DFT results

formula; symmetry; system; functional; result; experimental value
RuNi2Pt2Pd; P4/mmm, #123; -; HSEsol; theoretical band gap Eg 0.0 eV; -
AlGaS2Te; P43; -; GGA-PBEsol; E_form -0.7 eV/atom; -
SrNiAl2; Cmcm, #63; -; GGA-PBEsol; E_form -0.4 eV/atom; -
CaAuZn; Pnma; -; HSE12s+SOC; theoretical band gap Eg 0.0 eV; -
HfZrSnTe6; P3m1, #156; (11-20) biaxial strain, ε = +0.8%; rev-vdW-DF2; average volume per atom 31 Å^3/atom; -
ZrSi2; Cmcm, #63; -; r2SCAN meta-GGA; "lattice parameter a 3.688 Å; lattice parameter b 14.87 Å; unit-cell parameter c 3.665 Å; density 4.870 g cm⁻³; average nearest-neighbor distance ⟨dNN⟩ 2.571 Å; minimum first-shell coordination distance d_min of Si 2.389 Å"; a = 3.72, b = 14.76, c = 3.67 Å (diffraction, on the paper's own axes), density 4880 kg/m³ (orthorhombic)
Fe2Pt3Ni2; I4mm, #107; -; HISS; magnetic moment per atom 1.3 μB/atom; -
h-BN; P63/mmc; -; rev-vdW-DF2; theoretical band gap Eg 3.5 eV; band gap 5.8 eV (hexagonal (h-BN), reflection)